How well do first-principles methods describe Sr3TeO6 (P-1)?

Volume
- calculated, HSE: 14.44 Å³/atom
- calculated, r²SCAN: 14.46 Å³/atom
- lab: 14.36 Å³/atom (296 K, diffraction)